DFT results

orthorhombic AuIn4 in No. 68, (010) plane strained biaxially by -2%; DFT-PBEsol; mean density of states in a window of roughly ±0.2 eV centred on EF: 0.391 states/eV per atom; direction-averaged in-plane stress σip (positive for tension): -1.023 GPa
CdSnO3 in C2/m; PBE+rVV10L; calculated Eg: 0.50 eV [measured: CdSnO3 (perovskite): band gap = 3.0 eV]
trigonal ordered CuIn0.5Ga0.5O2 in No. 164; DFT (r2SCAN); calculated minimum direct band gap: 1.467 eV
rhombohedral Mg6ZnO7 in No. 166, ε_[0001] = -0.8%, uniaxial; rigid-ion Morse (force field); cell volume per atom: 9.4 Å3/atom
orthorhombic In3PAs2 in No. 44; MACE-MPA-0 (machine-learned potential); GH: 23.68 GPa; E_VRH: 62.66 GPa; ν (Hill average): 0.323; HV (empirical estimate): 3.576 GPa; speed of sound (longitudinal, polycrystalline): 4.215 km s⁻¹; shear sound speed (polycrystalline): 2.156 km s⁻¹
tetragonal strontium aluminum niobate (Sr2AlNbO6) in No. 123, ε_[100] = +1.5%, uniaxial; mBJ; directionally averaged hole effective mass (harmonic mean): 1.450 m0
rhombohedral ordered W0.5Mo0.5S2 in No. 160; PBE+D3(BJ); unit cell dimension a: 3.154 angstrom; unit cell dimension c: 36.07 angstrom; mass per unit volume: 6.539 g/cm^3; mean distance to the closest neighbouring atom: 2.403 angstrom; minimum first-shell coordination distance d_min of Mo: 2.399 angstrom; longest Mo–neighbour distance in the first coordination sphere: 2.400 angstrom
trigonal ordered In0.5Al0.5Sb in No. 156, +2% strain along [11-20], no Poisson relaxation; DFT (r2SCAN); directionally averaged hole effective mass (harmonic mean): 0.126 m0; E_strain: 3.419 meV per atom; σ_uniaxial (tensile > 0): 1.663 GPa
zinc blende cadmium telluride; DFT-PBE; ΔEf: -0.46 eV/atom [measured: formation enthalpy = -92.5 kJ/mol (single crystal, 298 K)]
In4SbAs3 in P3m1, -1.6% biaxial strain in the (0001) plane; DFT-PBEsol; E_strain: 5.157 meV per atom; direction-averaged in-plane stress σip (positive for tension): -1.776 GPa
trigonal Mg2Cd4S3Te3 in No. 156, lattice parameters set to Mg2Zn4S3Te3 values; DFT-PBEsol; mean distance to the closest neighbouring atom: 2.483 angstrom; Cd-site bond length averaged over the 4 nearest neighbours: 2.583 angstrom
orthorhombic CaZrRh2In10 in No. 47; DFT-PBE; unit cell dimension a: 4.653 angstrom; unit-cell parameter b: 7.425 angstrom; unit cell dimension c: 9.326 angstrom; mass per unit volume: 7.655 g/cm^3; mean distance to the closest neighbouring atom: 2.886 angstrom; minimum first-shell coordination distance d_min of Rh: 2.757 angstrom
3C-silicon carbide in No. 216; revTPSS; cell volume per atom: 10.3 Å3/atom [measured: volume = 10.35 Å³/atom (diffraction)]
orthorhombic lithium phosphate (Li3PO4) in No. 62, (001) plane strained biaxially by -1%; DFT-PBEsol; unit cell dimension a: 10.37 angstrom; unit-cell parameter b: 6.043 angstrom; unit cell dimension c: 4.955 angstrom; mass per unit volume: 2.477 g/cm^3; mean distance to the closest neighbouring atom: 1.687 angstrom; minimum first-shell coordination distance d_min of O: 1.547 angstrom [measured: Li3PO4 (Pnma): a = 10.475, b = 6.115, c = 4.923 Å (diffraction, on the paper's own axes); unstrained Li3PO4 (orthorhombic (S1_2), Pnma): density = 2.45 g/cm³]
tetragonal CsSnClIBr in No. 123, ε_[100] = +2.4%, uniaxial; DFT-PBE; directionally averaged hole effective mass (harmonic mean): 0.067 m0; σ_uniaxial (tensile > 0): 0.803 GPa
cubic Sr2FeOsO6 in No. 225, +3% equibiaxial strain in (111), other strain components zero; DFT-PBE; mean distance to the closest neighbouring atom: 2.156 angstrom; minimum first-shell coordination distance d_min of Sr: 2.823 angstrom; longest Sr–neighbour distance in the first coordination sphere: 2.892 angstrom